DFT results

Calculations on the (0001) hcp cobalt surface (P63/mmc, hexagonal) (18.1 Å slab) with r²SCAN yield a theoretical energy band gap of 0.00 eV. As measured, bulk Co (P63/mmc) has a band gap of 0 eV (a metal, no gap).
Calculations on PtCuNi (F-43m) with rSCAN (remark: doubtful) yield an electronic density of states near the Fermi level (within about 0.4 eV) of 1.001 states/eV per atom and an electron spin polarization in an energy window around E_F of -63.58 %.
Calculations on a 2D form of WMoSe3Te (C2/m, monoclinic) (1 ML) with rev-vdW-DF2 yield a theoretical direct band gap of 1.318 eV.
Calculations on a neutral Ta monovacancy (v_Ta) (site 2 of 2) in Ta3VO8 (Cmmm, orthorhombic) (24-atom cell, μ_i = μ_i(pure element)) with GGA-PBEsol (remark: doubtful: it includes the strain energy of another functional's geometry) yield a defect formation enthalpy ΔH_f of 3.16 eV.
With MS2, we obtain for the (100) surface of BiPO4 (Cmcm) (10.5 Å film) an ionization energy of 7.47 eV.
With GGA-PBE, we obtain for the (11-20) LiNbO3-type lithium tantalate surface (5.1 Å slab) (remark: doubtful: it includes the strain energy of another functional's geometry) a surface energy per unit area of 0.98 J/m^2.
With SevenNet-0 (machine-learned potential), we obtain for the (001) surface of cotunnite HfO2 (Pnma) (9.8 Å film) a surface energy per unit area of 0.83 J/m^2.
With DFT-LDA, we obtain for Nb2AsP (Imm2, orthorhombic) (remark: doubtful) an electronic density of states near the Fermi level (within about 0.2 eV) of 0.180 states/eV per atom.
With r²SCAN, we obtain for Ca3LaSn2 (P-3m1, trigonal) an electronic density of states near the Fermi level (within about 0.4 eV) of 0.497 states/eV per atom.
With rSCAN, we obtain for a 2D form of WSSe (R3m, rhombohedral) (1 ML) a theoretical energy band gap of 1.91 eV. Experiment gives WSSe (R3m) an optical gap of 1.84 eV (film, 1 layer, photoluminescence band centre).
Calculations on a neutral O monovacancy (V_O) (site 5 of 9) in La5YO9 (Cm, monoclinic) (30-atom cell, μ_i = μ_i(pure element)) with GGA-PBEsol yield a defect formation enthalpy ΔH_f of 6.72 eV.
With GGA-PBE, we obtain for a neutral Sb monovacancy (V_Sb) (site 1 of 6) in Sb6SeTe8 (P1, triclinic) (30-atom simulation cell) an average outward displacement of the defect's nearest neighbors of 0.002 Å and a greatest distance moved by any host atom of 0.210 Å.